When NaSrScF$_6$ (P312) is calculated with r²SCAN (remark: doubtful: two programs disagree under PBEsol), the calculated energy band gap is 7.89 eV.
When K$_2$HfF$_4$BrCl (Cm) is calculated with PBEsol, the V/N is 21.7 Å3/atom.
When NiPtTe$_{10}$ (C2/m) is calculated with SOGGA, the V/N is 26.8 Å3/atom.
We ran r²SCAN+SOC on Mg$_3$Cd$_2$HgSe$_6$ (P3m1) and found that its calculated E$_g$ (direct) is 0.959 eV.
When Ti$_2$SiC (R3m) is calculated with PET-OMat-S (machine-learned potential), the Voigt–Reuss–Hill shear modulus is 106.0 GPa, the E$_{VRH}$ is 261.2 GPa, the C$_{11}$ is 284.5 GPa, the C$_{12}$ is 88.67 GPa, the C$_{13}$ is 93.78 GPa and the C$_{33}$ is 350.6 GPa.
We ran r²SCAN on GaBAsSb (Pmm2) (remark: metallic, and in good metals electrons carry most of the heat; the lattice part leaves out scattering by electrons, so may be too high) and found that its lowest ω$_{opt}$(Γ) (< 0 if imaginary) is 81.71 cm⁻¹, its Tr(κ$_L$)/3 at room temperature is 39.96 W/m-K and its average lattice thermal conductivity of the isotopically pure crystal at room temperature is 41.47 W/m-K.
We ran PBEsol on CsTlSnF6 (P312) and found that its C$_{44}$ is 6.53 GPa, its Poisson's ratio from the Hill-averaged bulk and shear moduli is 0.351, its longitudinal wave speed c$_L$ in a polycrystal is 2.234 km/s, its shear sound speed (polycrystalline) is 1.069 km/s and its elastic Debye temperature θ$_D$ is 125.1 K.
When RbCrSe$_2$ (R3m) is calculated with r²SCAN, the magnetic moment is 0.75 μB/atom.
When RuBiSe (P2$_1$/c) is calculated with r²SCAN, the formation energy per atom is -0.30 eV per atom.
When Sn2HfSiO6 (R3) is calculated with HSE06, the calculated energy band gap is 2.84 eV.
We ran r²SCAN on Sn$_2$Ge$_7$Si (Imm2) and found that its V/N is 24.8 Å3/atom.
We ran MACE-MPA-0 (machine-learned potential) on GeO2 (C2/c) and found that its formation energy per atom is -1.78 eV per atom. In the lab, GeO2 (phase not stated) shows a formation enthalpy of -551 kJ/mol (298 K).
When Ga3Al3TeSe2S3 (P31m) (+2% biaxial strain in the (0001) plane) is calculated with r²SCAN+D3(BJ), the lowest ω$_{opt}$(Γ) (< 0 if imaginary) is 69.72 cm⁻¹.
We ran BEEF-vdW on NiAs-type SnCu (P63/mmc) and found that its formation energy per atom is 0.01 eV per atom.
When PdAlSn (F-43m) is calculated with r²SCAN, the density of states within about 0.2 eV of the Fermi energy is 0.305 states/eV per atom and the average Fermi velocity is 11.05 10⁵ m/s.
We ran HSE06 on HfZr5N6 (P-6m2) and found that its density of states within about 0.4 eV of the Fermi energy is 0.203 states/eV per atom.
When InAlN2 (Pmn21) (+1.6% uniaxial strain along [010]) is calculated with PBEsol on HSE06 bands with spin–orbit coupling, the orientation-averaged electron mobility at room temperature is 624.4 cm2/V·s, the electron mobility along the stress direction at room temperature is 753.6 cm2/V·s, the average electron mobility perpendicular to the stress at room temperature is 559.8 cm2/V·s, the orientation-averaged mobility of holes at room temperature is 38.06 cm2/V·s, the hole mobility along the stress direction at room temperature is 6.996 cm2/V·s and the 300 K mobility of holes averaged over directions perpendicular to the stress is 53.59 cm2/V·s.
When Cr$_2$Co (Fd-3m) (-1% biaxial strain in the (111) plane) is calculated with MEAM (force field), the lowest ω$_{opt}$(Γ) (< 0 if imaginary) is 389.0 cm⁻¹.
When MgIrCuGa (F-43m) is calculated with RPA@r²SCAN, the formation energy per atom is -0.31 eV per atom.
When silica (C222$_1$) (+1.5% uniaxial strain along [001]) is calculated with non-SCC DFTB (tight binding), the energy difference ΔE with respect to the unstrained lattice is 0.321 meV per atom and the σ (uniaxial, tension positive) is 0.478 GPa.
When CsKAgSb (Ama2) is calculated with LDA, the V/N is 34.2 Å3/atom.
When silver selenide (P2$_1$2$_1$2$_1$) is calculated with SOGGA (remark: doubtful: it relaxed to a cell whose proportions differ from the given one's by over 8%), the calculated energy band gap is 0.00 eV. When it is measured, the band gap is 0.15 eV.
We ran r²SCAN on CdSiPAs (I2$_1$2$_1$2$_1$) and found that its calculated E$_g$ (direct) is 1.501 eV.
We ran SG4 on sodium telluride (P4/nmm) and found that its formation energy per atom is -0.80 eV per atom. Experimentally, Na2Te (Fm-3m) has a formation enthalpy of -343.2 kJ/mol.
When CsAcF$_4$ (P4/mmm) is calculated with TASK, the CBM effective mass is 0.94 m_e.
We ran LDA on RbBaCO3F (P-6m2) (remark: without LO-TO splitting) and found that its highest Γ-point phonon frequency is 1427 cm⁻¹.
When LaMo5 (P4/mmm) is calculated with SOGGA, the V/N is 17.4 Å3/atom.
We ran PBE0-1/3+SOC on Mg$_3$Te$_2$Cl$_2$ (I2$_1$3) and found that its Poisson's ratio from the Hill-averaged bulk and shear moduli is 0.368, its longitudinal wave speed c$_L$ in a polycrystal is 3.525 km/s, its shear sound speed (polycrystalline) is 1.611 km/s and its elastic Debye temperature θ$_D$ is 184.6 K.
We ran PET-OMAD-S (machine-learned potential) on TaRuC (P-62m) and found that its lowest ω$_{opt}$(Γ) (< 0 if imaginary) is 116.7 cm⁻¹.
When Ti$_2$TaPd$_3$Ge$_3$ (Amm2) is calculated with HSE06, the calculated energy band gap is 0.00 eV.
When Ta2TiB6 (P6/mmm) is calculated with SCAN, the density of states within about 0.2 eV of the Fermi energy is 0.242 states/eV per atom.
When RaO$_2$ (C2/m) is calculated with LAK, the calculated energy band gap is 3.12 eV.